First-principles data

* BSbO4 (I41/amd): SevenNet-l3i5 (machine-learned potential) Hill shear modulus 115.6 GPa, Young's modulus E in the Hill approximation 286.3 GPa, c11 339.7 GPa, c12 -6.40 GPa, c13 138.4 GPa, c33 575.0 GPa
* GeSiS4 (I-4): WC me* 0.62 m0
* Pb2SnTiO6 (Fm-3m): PBE volume per atom 13.3 Å3/atom
* germanium oxide (I41/amd): PBEsol energy relative to the C2/c phase -52.99 meV/atom
* YSc2GaN4 (C2/m): PBE hole effective mass (harmonic mean over directions) 0.438 m0
* SnZnO2 (P3m1): PBE ΔHf -1.13 eV/atom
* NaCl-type indium(II) selenide: LDA density of states N(E) averaged over approximately EF ± 0.2 eV 0.516 states/eV per atom, average vF 8.234 10⁵ m/s
* Ag2InGaS4 (I-4), -0.8% uniaxial strain along [001]: PBE a 5.864 Å, lattice parameter c 10.98 Å, crystallographic density Dx 4.649 g/cm3, average nearest-neighbor distance ⟨dNN⟩ 2.404 Å, shortest Ga–neighbor distance in the first coordination shell 2.317 Å, longest center-to-vertex distance in the Ga coordination polyhedron 2.317 Å
* TaNbN2 (Imm2), +1% uniaxial strain along [001]: AM05 (remark: doubtful) density of states N(E) averaged over approximately EF ± 0.2 eV 0.072 states/eV per atom
* RuIrCo (P3m1): PET-OMat-S (machine-learned potential) bulk modulus 250 GPa
* Ti4Si3Ge (P2/m), at 10 GPa: LDA density of states N(E) averaged over approximately EF ± 0.2 eV 0.530 states/eV per atom
* PdZnPb2O6 (R3): SevenNet-0 (machine-learned potential) c44 37.45 GPa, isotropic Poisson ratio (VRH) 0.341, longitudinal sound velocity vl (polycrystalline) 4.212 km/s, transverse sound velocity vt of the polycrystalline aggregate 2.070 km/s, elastic Debye temperature θD 293.8 K
* Sn2PtSSe5, two-dimensional (2D) nanosheet, +4.5% biaxial strain in its plane: PBE0@PBE theoretical direct band gap 2.723 eV
* Ga3AlN3Sb (P3m1), +3% biaxial strain in the (0001) plane: rev-vdW-DF2 εzz (z normal to the (0001) plane) -0.834 %
* Ga2NSb (P3m1): LDA (remark: doubtful) D(EF) 0.384 states/eV per atom
* clinopyroxene magnesium metagermanate (C2/c): HSE06@PBE theoretical direct band gap 4.642 eV [observed: MgGeO3 (Pbca): optical gap = 5.68 eV (polycrystal, 295 K, diffuse reflectance)]